DFT results

AgPtCu intermetallic (P3m1)
functional: PBE
density of states within about 0.2 eV of the Fermi level: 0.378 states/eV per atom
mean Fermi velocity: 8.228 10⁵ m/s

wurtzite indium arsenide, +1.5% biaxial strain in the (0001) plane
functional: LDA
energy relative to the unstrained cell: 4.465 meV/atom
mean in-plane stress, positive in tension: 1.750 GPa

titanium palladium germanide (TiPdGe) (P-62m), -3% uniaxial strain along [11-20]
functional: AM05
theoretical band gap: 0.00 eV

Lu2Si2O7 (C2/m), -2.4% uniaxial strain along [100]
functional: PBEsol
static permittivity: 8.9

nickel carbonate (NiCO3) (R-3c), +2% uniaxial strain along [11-20], other dimensions held
functional: PBEsol
largest spin moment on one atom: 1.518 μB
energy relative to the unstrained cell: 2.876 meV/atom
uniaxial stress, positive in tension: 5.760 GPa
experiment: NiCO3 (R-3c): ordered moment 1.9 μB (for Ni, at 4.5 K, by neutron diffraction, on a powder)

titanium molybdenum hydride (TiMoH) (Cm), -1.6% biaxial strain in the (100) plane
functional: PBE
longest distance from Ti to its first shell of neighbours: 1.893 Å
strain normal to the (100) plane: 1.103 %

AlBNSb (R3m)
functional: revPBE+D3(BJ)
density of states within about 0.2 eV of the Fermi level: 0.150 states/eV per atom

copper indium fluoride (CuInF4) (C2/m), -1.6% biaxial strain in the (001) plane
functional: PBEsol
volume: 13.8 Å³ per atom

Sr2ZrHfO6 (P4/mmm)
functional: PBEsol
energy of formation: -3.36 eV per atom

cesium antimonide (CsSb2) (Fd-3m)
functional: PBEsol+D3(BJ)
remark: doubtful
density of states within about 0.2 eV of the Fermi level: 0.918 states/eV per atom

WHf2TiS5Se3 (Pm)
functional: r2SCAN+D3(BJ)
mean distance from the Ti site to its 6 nearest neighbours: 2.496 Å

ErPtCu4 intermetallic (F-43m)
functional: PET-OMat-S (machine-learned potential)
shear modulus (Hill average): 44.79 GPa
Young's modulus (Hill average): 120.7 GPa
elastic constant C11: 187.7 GPa
elastic constant C12: 103.2 GPa
elastic constant C44: 46.56 GPa

Zn4CBr4 (I4/mmm)
functional: PET-OMat-S (machine-learned potential)
energy of formation: -0.02 eV per atom

MgSiNSb (P3m1), +2% uniaxial strain along [0001], other dimensions held
functional: revPBE
remark: without LO-TO splitting
top optical phonon: 810 cm⁻¹

barium iridium manganese oxide (Ba3IrMn2O9) (R3m), -1.5% biaxial strain in the (0001) plane
functional: MACE-MPA-0 (machine-learned potential)
energy relative to the unstrained cell: 3.641 meV/atom
mean in-plane stress, positive in tension: -2.804 GPa

sodium silver antimonide (NaAg4Sb2) (R-3m)
functional: r2SCAN
volume: 22.9 Å³ per atom